Calculated properties

According to PBEsol, Cr3Si4As2 [C222, no. 21] has a magnetic moment of 0.16 μB/atom.

According to PBE, MnSiO4 [Cmmm, no. 65] (under biaxial strain of +0.5% in the (001) plane) has a magnetic moment of 0.00 μB/atom.

According to RPBE, TiCo6Ge3Si3 [P3m1, no. 156] has a magnetic moment of 0.04 μB/atom.

According to PBE+D3(BJ), VPtS4 [P2/m, no. 10] has a magnetic moment of 0.18 μB/atom.

According to PBE, TaNiAl2 [I4/mmm, no. 139] (constrained to the TaNiGa2 lattice) has a magnetic moment of 0.00 μB/atom.

At the PBE level, CoAu2Cu [C2/m, no. 12] (under 12 GPa) shows a magnetic moment of 0.42 μB/atom.

According to PBEsol, V3WO8 [Cmmm, no. 65] (constrained to the Nb3WO8 lattice) has a magnetic moment of 0.39 μB/atom.

According to vdW-DF, TiCuSb [P6_3/mmc, no. 194] (constrained to the TiCuBi lattice) has a magnetic moment of 0.35 μB/atom.

According to rev-vdW-DF2+U, VCuI2F [C2/m, no. 12] has a magnetic moment of 0.00 μB/atom.

According to PBEsol, Mn6ZnSnC2 [P4/mmm] (+3.6% uniaxial strain along [100]) has a magnetic moment of 0.87 μB/atom. As measured, unstrained MnSn0.166667Zn0.166667C0.333333 (alloy, Pm-3m) has a saturation moment per atom of 0.192 μB (1.8 K, isothermal magnetization M(H)).

At the PBEsol level, Co2OS [R-3m, no. 166] (ferromagnetically ordered) shows a magnetic moment of 0.62 μB/atom.

According to PBEsol, PbFeO2 [P4/mmm, no. 123] has a magnetic moment of 0.79 μB/atom.

According to PBEsol, Cs2MnF6 [Fm-3m] (on the lattice of Rb2MnF6) has a magnetic moment of 0.33 μB/atom.

According to PBEsol, VZr2S3Se3 [P3m1, no. 156] has a magnetic moment of 0.11 μB/atom.

At the r²SCAN level, Na6Mn2O7 [Pc, no. 7] shows a magnetic moment of 0.40 μB/atom.

According to LDA (VWN)+U, MnGeS2 [C2/m, no. 12] has a magnetic moment of 0.00 μB/atom.

According to AM05, Ni3Cu3InSn [Pmm2] (on the lattice of Ni3Au3InSn) has a magnetic moment of 0.05 μB/atom.

According to WC, CoFe [Cmmm, no. 65] (under 8 GPa) has a magnetic moment of 2.08 μB/atom. In experiments on CoFe (phase not stated) at ambient pressure, the saturation moment per atom is 2.4 μB (293 K).

According to RPBE, MnFe3Co4 [Cm] (+2.4% biaxial strain in the (001) plane) has a magnetic moment of 2.22 μB/atom.

At the PW91 level, BaSrMgReO6 [F-43m, no. 216] (ε_[001] = +0.75%, uniaxial) shows a magnetic moment of 0.10 μB/atom.

At the HSEsol level, Ba2HfMnO6 [P4/mmm, no. 123] (remark: not the ground state) shows a magnetic moment of 0.31 μB/atom.

At the PBE+U level, Eu2Pd3P5 [Ibam] shows a magnetic moment of 1.40 μB/atom.

According to r²SCAN, FeCo2O4 [Imma, no. 74] has a magnetic moment of 0.29 μB/atom. In the lab, FeCo2O4 (spinel, Fd-3m) shows a saturation moment per atom of 0.143 μB.

At the PBEsol level, YHfFe4 [F-43m, no. 216] (ferromagnetic (001) sheets with alternating magnetization) shows a magnetic moment of 0.00 μB/atom.

According to r²SCAN, Ti3Ru5 [Im-3m] (on the lattice of Ti3Fe5) has a magnetic moment of 0.18 μB/atom.

At the r²SCAN level, cubic perovskite SrRuO3 (under 5 GPa) shows a magnetic moment of 0.41 μB/atom. Experimentally, SrRuO3 (orthorhombic perovskite, Pnma) at ambient pressure has a saturation moment per atom of 0.32 μB (single crystal, magnetization).

According to LDA, Hf2CoNi3Si4 [C222] (remark: doubtful: the smearing may have much effect on the result) has a magnetic moment of 0.00 μB/atom.

At the PBE+U level, Cs2MnVF8 [P2/c, no. 13] shows a magnetic moment of 0.50 μB/atom.

At the PW91 level, SbFeO3 [R3c] (spins ferromagnetic) shows a magnetic moment of 0.47 μB/atom.

At the PBE+U level, Ba3CoSi2O8 [P-3m1, no. 164] shows a magnetic moment of 0.00 μB/atom.

According to AM05, BaSrLaRuO6 [R3, no. 146] (under biaxial strain of -4.5% in the (0001) plane) has a magnetic moment of 0.30 μB/atom.

At the PBE level, VTaO4 [I-4m2, no. 119] shows a magnetic moment of 0.32 μB/atom.